Task: estimate the Stillinger-Weber (force field) result for Cd3Hg2Te5 [I-4m2].
Answer: volume 34 Å³/atom

Task: estimate the PET-MAD-S 1.6 (machine-learned potential) result for InGaAl3As5 [R3m].
Answer: volume 24 Å³/atom

Task: estimate the HSE06 result for PbO2 [No. 87] (-4.5% uniaxial strain along [110]).
Answer: volume 17 Å³/atom
When unstrained PbO2 (P42/mnm) is measured, the volume is 13.88 Å³/atom (diffraction).

Q: What does r2SCAN+SOC give for Mo3Ru [No. 71]?
A: The volume is 15 Å³/atom.

Q: What does PBEsol give for CaSnO3 [No. 148] (-1% uniaxial strain along [11-20])?
A: The volume is 13 Å³/atom.
Measurements on unstrained CaSnO3 (R-3) find a volume of 13.29 Å³/atom (diffraction).

Q: What does PBEsol give for Ni3Sn [P63/mmc]?
A: The volume is 12 Å³/atom.
In the lab, it shows a volume of 12.89 Å³/atom (diffraction).

Task: estimate the HSEsol result for InGa3P2Sb2 [No. 6].
Answer: volume 25 Å³/atom

Q: What does LDA give for PbZn3TeSSe2 [No. 8]?
A: The volume is 24 Å³/atom.

Q: What does PET-OMAD-S (machine-learned potential) give for TiMo2Si2C5 [No. 160] (-1% biaxial strain in the (0001) plane)?
A: The volume is 12 Å³/atom.

Q: What does PBEsol give for VZn3 [No. 194]?
A: The volume is 13 Å³/atom.
Measurements on VZn3 (Pm-3m) find a volume of 14.24 Å³/atom (diffraction).

Task: estimate the r2SCAN+rVV10 result for LuSi2TaO8 [No. 82].
Answer: volume 10 Å³/atom

Q: What does vdW-DF3-opt1 give for B3N2P [No. 119] (at 9 GPa)?
A: The volume is 7 Å³/atom.